Within PET-OMat-S (machine-learned potential), Hf₃Co₄Ni₂Si₆ (#69) is found to have a volume per atom of 13 Å³/atom.
Experimentally, InGaO3 (P63/mmc) has a volume of 11.42 Å³/atom (diffraction). Within PET-MAD-S 1.6 (machine-learned potential), hexagonal InGaO₃ (#194) is found to have a volume per atom of 11 Å³/atom.
When unstrained La2Ti2O7 (P21) is measured, the volume is 12.65 Å³/atom (diffraction). Within PBEsol, pyrochlore lanthanum dititanate (#227) (uniaxial strain ∥ [110]: +0.5%) is found to have a volume per atom of 13 Å³/atom.
Within MACE-MPA-0 (machine-learned potential), Rb₂CuSbCl₆ (#164) (under an applied pressure of 4.5 GPa) is found to have a volume per atom of 25 Å³/atom.
As measured, unstrained Au5Sn (R32) has a volume of 17.88 Å³/atom (diffraction). zeta′-Au₅Sn (+0.8% biaxial strain parallel to (101̄0)) was studied in PBEsol, where its volume per atom equals 18 Å³/atom.
As measured, PbBr2 (Pnma) has a volume of 30.34 Å³/atom (diffraction). lead bromide (#164) was studied in LDA, where its volume per atom equals 32 Å³/atom.
Within rigid-ion Morse (force field), MgZn₃O₄ (#156) is found to have a volume per atom of 12 Å³/atom.
Experimentally, LiAlO2 (P41212) at ambient pressure has a volume of 10.43 Å³/atom (345 K, diffraction). alpha-LiAlO2 (R-3m) (at 12 GPa) was studied in r2SCAN+D3(BJ), where its volume per atom equals 7 Å³/atom.
Experiment gives PbNb2O6 (R3m) a volume of 13.62 Å³/atom (diffraction). Within MACE-MPA-0 (machine-learned potential), lead metaniobate (#146) is found to have a volume per atom of 15 Å³/atom.
Within r2SCAN, Cd₂Zn₄S₃Te₃ (#8) (+3% biaxial strain parallel to (001)) is found to have a volume per atom of 26 Å³/atom.
Within r2SCAN, B2AsSb (Pmm2) is found to have a volume per atom of 16 Å³/atom.
Within r2SCAN, CsNaNb₂O₆ (#123) is found to have a volume per atom of 13 Å³/atom.
Measurements on unstrained RbH (Fm-3m) find a volume of 27.35 Å³/atom (298 K, diffraction). Within LDA, rock-salt rubidium hydride (-3% biaxial strain parallel to (001)) is found to have a volume per atom of 23 Å³/atom.
CsKGe₂Cl₆ (#123) was studied in PBEsol, where its volume per atom equals 28 Å³/atom.
Within PBEsol, LiCrPBr (#156) (+4.5% biaxial strain parallel to (0001)) is found to have a volume per atom of 18 Å³/atom.
When VSe (P63/mmc) is measured, the volume is 16.59 Å³/atom (diffraction). vanadium monoselenide (#63) was studied in RPBE, where its volume per atom equals 19 Å³/atom.
SrHfO3 (P4/mbm) (-3% biaxial strain in the (110) plane) was studied in PBE, where its volume per atom equals 13 Å³/atom.
Within PET-OMat-S (machine-learned potential), KNaFeF₄ (#107) (under an applied pressure of 9 GPa) is found to have a volume per atom of 13 Å³/atom.
In experiments on unstrained Sr3Co2O5Cl2 (I4/mmm), the volume is 15.33 Å³/atom (diffraction). Ruddlesden–Popper Sr₃Co₂O₅Cl₂ (+1% biaxial strain parallel to (001)) was studied in MACE-MPA-0 (machine-learned potential), where its volume per atom equals 16 Å³/atom.
Within PBE, HgSnSTe (#123) is found to have a volume per atom of 27 Å³/atom.
Ni₃Fe₃Sn₂ (#187) was studied in vdW-DF-C09, where its volume per atom equals 13 Å³/atom.
Within PBEsol, ZnTiO3 (Imma) is found to have a volume per atom of 10 Å³/atom.
Al6N5P (P3m1) (-2% biaxial strain in the (0001) plane) was studied in PBEsol, where its volume per atom equals 11 Å³/atom.
Within PET-MAD-S 1.6+D3(BJ) (machine-learned potential), W2Se3Te (Imm2) is found to have a volume per atom of 22 Å³/atom.